GaAl2N2P in P3m1 was studied in r2SCAN+SOC, where its electronic density of states near the Fermi level (within about 0.4 eV) equals 0.038 states/eV per atom.
ordered Sn2HgS1.5Te1.5 in Pm was studied in SCAN+rVV10, where its calculated VBM–CBM gap equals 0.44 eV.
Within r2SCAN meta-GGA, ordered K0.5Na0.5AlSi in P4mm is found to have an a of 4.171 Å and a cell parameter along the c axis of 8.038 Å.
A neutral Ni vacancy defect (13-fold site) in Ni5As2 in C2/c (28-atom cell) was studied in AM05, where its electronic density of states near the Fermi level (within about 0.4 eV) equals 0.682 states/eV per atom.
Nb-site Bi in Cr2Ti3NbN6 in P3m1 (1 in 4) was studied in DFT (PBEsol), where its electronic density of states near the Fermi level (within about 0.4 eV) equals 0.439 states/eV per atom, its spin polarisation near the Fermi level equals 3.74 %, its total magnetic moment per cell equals 14.61 μ_B and its largest atomic spin magnetic moment equals 2.000 μ_B.
The (111) surface of Ti3Ga in Pm-3m (9.2 Å film) was studied in SG4, where its work function φ equals 4.25 eV.
Within BEEF-vdW, a neutral Al-on-Au antisite defect (next to 2 Al and 10 Au) in Au5Al in P-62m (36-atom cell) is found to have an electronic density of states near the Fermi level (within about 0.4 eV) of 0.299 states/eV per atom.
Within HSE06 hybrid DFT, a (100) slab of BeTl2SiTe4 (about 8 Å thick (on the ordered crystal's own axes), with Se for the outermost Te) is found to have a calculated minimum direct band gap of 1.302 eV.
γ-H4NBr in P4/nmm was studied in DFT-LDA, where its directionally averaged hole effective mass (harmonic mean) equals 1.520 m_e.
Within SevenNet-l3i5 (machine-learned potential), NbPt8 in I4/mmm is found to have a G_Hill of 53.33 GPa, an E_Hill of 148.8 GPa, a C11 of 315.3 GPa, a C12 of 177.4 GPa, a C13 of 212.1 GPa and a C33 of 294.5 GPa.
The (110) facet of Pt3Au in P4/mmm (3.9 Å film) was studied in r2SCAN meta-GGA, where its work function φ equals 5.71 eV.
Within HSE06 hybrid DFT, a neutral Sn vacancy defect (site 3 of 3) in Sr2Mg3GaSn4 in P-4m2 (30-atom cell) is found to have an electronic density of states near the Fermi level (within about 0.4 eV) of 0.313 states/eV per atom.
Within DFT (PBEsol), a (110) slab of Au2Al (about 10 Å thick) is found to have a calculated VBM–CBM gap of 0.00 eV.
Within mTASK, magnesium hafnate in R-3 is found to have a calculated minimum direct band gap of 6.900 eV.
Within rVV10, a neutral Sn-on-Pt antisite in SnPtS3Se in Cm (36-atom cell, from the pure elements) is found to have a defect formation energy of -0.18 eV.
Within r2SCAN meta-GGA, Ga-site Zn in Sr5Ga2Bi in Fmmm (1 in 8) (remark: doubtful: the average over energy may be far from the value at the Fermi level itself, and can even change the other way) is found to have an electronic density of states near the Fermi level (within about 0.4 eV) of 0.796 states/eV per atom.
FeCo3Sn4 in Im-3m was studied in r2SCAN meta-GGA, where its electronic density of states near the Fermi level (within about 0.4 eV) equals 0.369 states/eV per atom, its spin polarisation near the Fermi level equals -16.40 % and its largest atomic spin magnetic moment equals 1.728 μ_B.
The (010) facet of Mg3LaY2Ir3 in Amm2 (6.3 Å film) was studied in HSE06 hybrid DFT, where its electronic density of states near the Fermi level (within about 0.2 eV) equals 0.418 states/eV per atom.
Se-site P (site 1 of 4) in VSnS2Se2 in Pm (25% P) was studied in r2SCAN+D3(BJ), where its a equals 6.374 Å, its cell length b equals 3.562 Å, its cell parameter along the c axis equals 12.15 Å, its mean dopant–neighbour distance over the 3 closest atoms equals 2.417 Å and its volumetric strain based on volume per atom equals 3.378 %.
A neutral Au vacancy defect (8-fold site) in MgAu6 in P4/mmm (28-atom cell, Mg-rich) was studied in HSE06 hybrid DFT (remark: doubtful: it includes the strain energy of another functional's geometry), where its defect formation energy equals 0.59 eV.
S-site P (next to 2 Cr, 1 Ga and 1 Ti) in Ti2Cr2GaS8 in Imm2 (1 in 16) was studied in MS0, where its electronic density of states near the Fermi level (within about 0.4 eV) equals 0.135 states/eV per atom, its spin polarisation near the Fermi level equals 32.24 %, its total magnetic moment per cell equals 12.79 μ_B and its largest atomic spin magnetic moment equals 2.848 μ_B.
Within HSE12s, Pt-site Bi (site 4 of 4) in VPt4S3Se7 in Cm (12.5% Bi) (remark: doubtful: the cells may differ in a second way, such as a distortion that only some of them made, so their differences needn't come from the stated change) is found to have a total magnetic moment per cell of 2.93 μ_B and a largest atomic spin magnetic moment of 1.882 μ_B.
Within r2SCAN meta-GGA, CrFe4Ir in F-43m (remark: doubtful: the cells may be in different spin or electronic states, so their differences needn't come from the stated change) is found to have an electronic density of states near the Fermi level (within about 0.4 eV) of 1.105 states/eV per atom, a spin polarisation near the Fermi level of 27.58 % and a largest atomic spin magnetic moment of 2.642 μ_B.
S-site Sb (next to 6 Sr) in Sr4PbS5 in I4/mmm (1 in 25) was studied in HSE06 hybrid DFT (remark: doubtful: the run may have ended in a false, metastable or unconverged electronic or spin state), where its calculated maximum bandgap in the neighbourhood of the Fermi energy equals 1.389 eV and its calculated HOMO-LUMO gap equals 0.000 eV.
Within HSE06 hybrid DFT, Al substituting for Sn in YRh2Sn in I4/mmm (1 in 8) (remark: doubtful: it includes the strain energy of another functional's geometry) is found to have a substitutional energy of -0.25 eV.
niobium diselenide in Cm was studied in HSE06+D3(BJ), where its cell volume per atom equals 20.2 Å³ per atom. Experimentally, NbSe2 (P-6m2) has a volume of 21.56 Å³/atom (diffraction).
O-site P (2-fold site) in BaO8Cl2 in Fddd (1 in 32) was studied in DFT (PBEsol) (remark: doubtful: it relaxed to a cell whose proportions differ from the given one's by over 8%), where its substitutional energy equals 4.61 eV.
A (110) film of LaSb (about 15 Å thick, with Y for the outermost La) was studied in HSE06 hybrid DFT, where its electronic density of states near the Fermi level (within about 0.2 eV) equals 0.361 states/eV per atom.
A neutral Zn-on-Sc antisite in Sr2ScPt4Zn3 in P-4m2 (40-atom cell, from the pure elements) was studied in vdW-DF3-opt2 (remark: doubtful: it includes the strain energy of another functional's geometry), where its defect formation energy equals 0.92 eV.
Within r2SCAN meta-GGA, Hf-site Zr in Hf2Mo3Si in P63/mmc (8.33% Zr) is found to have an a of 5.260 Å, a cell parameter along the c axis of 8.606 Å, a mean dopant–neighbour distance over the 16 closest atoms of 3.122 Å and a volumetric strain based on volume per atom of 0.122 %.
A neutral Ba-on-K antisite defect in K2BaMnV2O8 in P-3m1 (28-atom cell) was studied in vdW-DF (remark: doubtful: the moment doesn't fit the electron count, so bands are partly filled on this k-mesh), where its total magnetic moment per cell equals 10.66 μ_B and its largest atomic spin magnetic moment equals 4.399 μ_B.
The (100) facet of CaCo2Si2 in I4/mmm (11.5 Å film) was studied in HSEsol, where its electronic density of states near the Fermi level (within about 0.2 eV) equals 0.358 states/eV per atom.